We ran r2SCAN+rVV10 on antiperovskite Sr3PbO ((110)-plane biaxial strain: -1%) and found that its atomic volume is 26.7 Å³ per atom. Experiment gives unstrained Sr3PbO (Pm-3m) a volume of 27.32 Å³/atom (diffraction).

When ZrTa2Nb3 in P4/mmm is calculated with SevenNet-0 (machine-learned potential), the atomic volume is 19.0 Å³ per atom.

When Ti4RuPd in P4/mmm is calculated with DFT (PBEsol), the atomic volume is 15.1 Å³ per atom.

When CsKNaAs in P-3m1 is calculated with DFT (PBEsol), the atomic volume is 35.4 Å³ per atom.

We ran DFT (PBEsol) on Ga3AlAsSb3 in #156 (-1% [11-20] uniaxial strain) and found that its atomic volume is 27.1 Å³ per atom.

We ran DFT (PBEsol) on Zn4InGaO7 in P63/mmc (-1.2% biaxial strain in the (11-20) plane) and found that its atomic volume is 11.6 Å³ per atom.

When NiCu2Zn3 in P4/mmm is calculated with DFT (PBEsol), the atomic volume is 12.0 Å³ per atom.

We ran DFT (PBEsol) on GaAl2BN4 in #82 (at 3 GPa) and found that its atomic volume is 9.3 Å³ per atom.

We ran SevenNet-0 (machine-learned potential) on La2Pt2Mg in #71 (remark: doubtful: it relaxed to a cell whose proportions differ from the given one's by over 8%) and found that its atomic volume is 24.5 Å³ per atom.

We ran r2SCAN+SOC on Ta5NbC4 in P4/m (at 3 GPa) and found that its atomic volume is 11.9 Å³ per atom.

We ran r2SCAN+SOC on Rb2Ag2SeTe in #187 ((10-10)-plane biaxial strain: -3%) and found that its atomic volume is 30.8 Å³ per atom.

When CoAsS in #31 is calculated with HSE06 hybrid DFT, the atomic volume is 14.6 Å³ per atom. Measurements on CoAsS (Pca21) find a volume of 14.49 Å³/atom (diffraction).

When MgZr3Pt2AuAl2 in #38 is calculated with HSE06 hybrid DFT, the atomic volume is 18.3 Å³ per atom.

We ran SevenNet-0 (machine-learned potential) on Zr2Co2FeNi in #12 and found that its atomic volume is 14.1 Å³ per atom.

We ran PET-OMAD-S (machine-learned potential) on In3S in R-3m and found that its atomic volume is 24.5 Å³ per atom.

We ran DFT (PBEsol) on CdPbF6 in #148 and found that its atomic volume is 16.3 Å³ per atom.